Calculations on a two-dimensional structure of Al2TeSe (R3m) (3-layer) with HSE06@PBE yield a calculated smallest direct gap of 2.310 eV.
With DFT-PBE, we obtain for Cu3Au-type InLa3 an energy of formation of -0.30 eV per atom.
With PBE+D3(BJ), we obtain for 4Hb-tantalum(IV) selenide (P63/mmc) a volume of 20.9 Å³ per atom. Experimentally, it has a volume of 21.75 Å³/atom (diffraction).
Calculations on Al3Ga2Sb4As (R3m) with DFT-PBE yield a volume of 28.8 Å³ per atom.